How well do first-principles methods describe Heusler DyPd2Sn?

Lattice constant a. Calculations give 6.689 Å with DFT-PBEsol. Experiment gives 6.72 Å (diffraction).

Volume. Calculations give 19.15 Å³/atom with DFT-r2SCAN, 18.71 Å³/atom with DFT-PBEsol, 19.64 Å³/atom with SevenNet-l3i5 (machine-learned potential) and 19.59 Å³/atom with DFT-PBE. Measurements give 18.97 Å³/atom (diffraction).